Compound & Space group & Case & Method & Remark & Result & experiment \\
\hline
LaPtNiSi & R3m & - & r2SCAN+rVV10 & - & heat of formation -0.88 eV per atom & - \\
Sc3TaN4 & Cmmm & - & PET-OMAD-S (machine-learned potential) & - & incompressibility 229 GPa & - \\
MgZr4Ag & P4/mmm & - & r2SCAN+SOC & - & heat of formation -0.05 eV per atom & - \\
BeS & P$\bar{3}$m1 & -3% biaxial strain in (0001), no Poisson relaxation & r2SCAN+D3(BJ) & - & minimum optical phonon frequency ω$_{min}$ at the Γ point (imaginary modes negative) 176.4 cm-1 & - \\
TiPdPtGa & F$\bar{4}$3m & - & HSE12s & - & volume 15.0 Å3/atom & - \\
SrCaSbI & R3m & - & HSE06 & - & calculated min. direct gap 2.142 eV; hole conductivity effective mass (directional harmonic mean) 0.514 m0 & - \\
In3GaN2SbP & Cm & - & optPBE-vdW & - & heat of formation 0.08 eV per atom & - \\
Au$_3$Li & Fmmm & - & r2SCAN & - & DOS near E$_F$ (about ±0.4 eV) 0.229 states/eV per atom; highest Γ-point phonon frequency of the simulation cell 289.9 cm-1 & - \\
chalcostibite CuSbS$_2$ & Pnma & - & optB88-vdW & without LO-TO splitting & highest-frequency Γ mode without LO–TO splitting 330 cm-1 & CuSbS2 (chalcostibite, Pnma): highest zone-centre phonon = 335 cm⁻¹ (film, Raman) \\
Cs2Cd2BrCl5 & Cm & - & LDA & doubtful & hole conductivity effective mass (directional harmonic mean) 1.795 m0 & - \\
Sc$_4$Zn$_3$CdSn$_4$ & Imm2 & - & rev-vdW-DF2 & doubtful: it includes the strain energy of another functional's geometry & heat of formation -0.41 eV per atom & - \\
ZrNbAlC & P$\bar{6}$m2 & - & r2SCAN-L & - & volume 15.8 Å3/atom & - \\
CoCu4Sn & F-43m & - & AM05+SOC & not the ground state; doubtful & maximum site-projected spin moment 1.322 Bohr magnetons & - \\
LaCo2B2 & I4/mmm & at 3 GPa & LDA & - & DOS near E$_F$ (about ±0.2 eV) 0.415 states/eV per atom & - \\
Ni$_3$InSnSe$_2$ & R$\bar{3}$m & - & PBEsol & - & room-temperature resistivity 36.8 μΩ-cm & - \\
LiIrSSe & R3m & - & PBEsol & - & electron band mass 0.29 m0 & - \\